First-principles data

Hf3ZrNb2N6 [P3m1] (-1.2% biaxial strain in the (0001) plane) was studied in DFT-r2SCAN (remark: doubtful), where its total energy per atom referenced to zero strain equals 5.219 meV per atom.
An atomically thin sheet of As$_2$CdS$_6$Sn (at the lattice parameters of CdP$_2$SnS$_6$) was studied in DFT-PBEsol, where its mean nearest-neighbor separation equals 2.298 Å, its z$_{max}$ − z$_{min}$ of the atomic positions equals 3.539 Å and its average As-site bond length (4 nearest neighbors) equals 2.249 Å.
tetragonal NbO$_4$Y [P$\bar{4}$m2] was studied in DFT-PBE (remark: without LO-TO splitting), where its top zone-centre optical mode equals 625 cm^-1. In the lab, NbO4Y (M fergusonite (monoclinic), C2/c) shows a highest zone-centre phonon of 815 cm⁻¹ (powder, Raman-active modes only, Raman spectroscopy).
Within DFT-PBE, MnP-type NiSi [Pnma] (-1.2% biaxial strain in the (001) plane) is found to have a DOS near E$_F$ (about ±0.2 eV) of 0.276 states/eV per atom.
rhombohedral F$_3$In [R$\bar{3}$c] (at p = 8 GPa) was studied in DFT-r2SCAN, where its mean atomic volume equals 12.5 Å³ per atom. In experiments on F3In (R-3c) at ambient pressure, the volume is 15.19 Å³/atom (diffraction).
Within PBE+U, monoclinic AgAu$_2$O$_4$V [C2/c] is found to have a total magnetic moment per atom of 0.00 Bohr magnetons per atom.
B3 OZn was studied in DFT-PBE, where its Voigt–Reuss–Hill shear modulus equals 40.60 GPa, its VRH Young's modulus equals 110.3 GPa, its elastic tensor component C$_{11}$ equals 157.2 GPa, its elastic tensor component C$_{12}$ equals 116.9 GPa and its elastic tensor component C$_{44}$ equals 64.65 GPa. In experiments on OZn (P63mc), the shear modulus is 44.2 GPa and the Young's modulus is 123 GPa.
An atomically thin sheet of NbO$_2$ (uniaxially strained by +0.8% along a shortest lattice vector) was studied in DFT-PBEsol (remark: doubtful: the cells may differ in a second way, such as a distortion that only some of them made, so their differences needn't come from the stated change), where its mean nearest-neighbor separation equals 2.055 Å, its shortest O–neighbor distance in the first coordination shell equals 2.055 Å, its longest O–X distance (X = first-shell neighbor) equals 2.089 Å and its transverse in-plane strain ε$_{trans}$ equals -0.557 %.
Within DFT-PBE, MnS [P63/mmc] (+2.25% shear strain between [1-100] and [0001]) is found to have a mean nearest-neighbor separation of 2.508 Å, a shortest Mn–neighbor distance in the first coordination shell of 2.505 Å and a longest Mn–X distance (X = first-shell neighbor) of 2.559 Å.
Within PBE+U, tetragonal Cr$_2$O$_6$S [P4$_2$/mnm] is found to have a formation energy from the elements of -1.78 eV per atom.
Within DFT-PBEsol, an atomically thin sheet of Pt$_2$SSe$_3$ (under an in-plane biaxial strain of +1.2%) is found to have a theoretical band-gap energy of 1.32 eV.
Within non-SCC DFTB (tight binding), cubic O$_2$Si [P2$_1$3] (+2.4% [110] uniaxial strain) (remark: doubtful) is found to have a mean atomic volume of 14.0 Å³ per atom. In the lab, unstrained O2Si (P213) shows a volume of 15.29 Å³/atom (diffraction).
half-Heusler PtSnTi [F$\bar{4}$3m] was studied in PBE0, where its theoretical band-gap energy equals 2.00 eV.
Within PET-OMAD-S (machine-learned potential), trigonal AsGa$_3$PSb [P3m1] is found to have a mean atomic volume of 23.6 Å³ per atom.
Within PBE+U, tetragonal CrO$_6$SSr$_2$ [I4/m] is found to have a lattice parameter a of 5.336 Å and a cell length c of 8.131 Å.
Al7InN4P4 [Cm] (+2% biaxial strain in the (010) plane) was studied in DFT-PBE (remark: doubtful: the gap is so narrow that the bands may be crossed or inverted), where its theoretical band-gap energy equals 0.07 eV.
cubic CaH$_6$LiTi [F$\bar{4}$3m] was studied in DFT (LDA), where its max. atomic spin moment m$_s$ equals 0.671 μB.
B2 MgAg [Pm-3m] was studied in DFT-PBE, where its elastic tensor component C$_{44}$ equals 54.08 GPa. In experiments on it, the C44 is 47.55 GPa (single crystal, 300 K, ultrasonic pulse-echo).
Within DFT-PBEsol, hexagonal MoN$_2$Nb [P$\bar{6}$] (-0.5% [11$\bar{2}$0] uniaxial strain) is found to have a DOS near E$_F$ (about ±0.4 eV) of 0.528 states/eV per atom, a total energy per atom referenced to zero strain of 0.240 meV per atom and a uniaxial stress (tension positive) of -1.246 GPa.
hexagonal S$_2$W [P6$_3$/mmc] (+2.4% biaxial strain parallel to (0001), zero out-of-plane strain) was studied in PBE+D3(BJ), where its mean nearest-neighbor separation equals 2.425 Å, its shortest S–neighbor distance in the first coordination shell equals 2.425 Å and its longest S–X distance (X = first-shell neighbor) equals 2.425 Å.
Mn3Pt3Ni2 [P4mm] was studied in PW91 (remark: not the ground state), where its DOS near E$_F$ (about ±0.2 eV) equals 1.049 states/eV per atom, its spin polarisation near the Fermi level equals 2.66 % and its max. atomic spin moment m$_s$ equals 3.096 μB.
Within AM05, tetragonal CuS$_2$Sc [I$\bar{4}$2d] is found to have a mean atomic volume of 20.4 Å³ per atom. Experiment gives CuS2Sc (P3m1) a volume of 18.40 Å³/atom (diffraction).
Within DFT (LDA), rhombohedral Hf$_2$MgO$_6$Zn [R3] is found to have a formation energy from the elements of -3.28 eV per atom.
trigonal B$_3$InN$_3$P [P3m1] was studied in r²SCAN+rVV10 (remark: doubtful: it includes the strain energy of another functional's geometry), where its formation energy from the elements equals 0.40 eV per atom.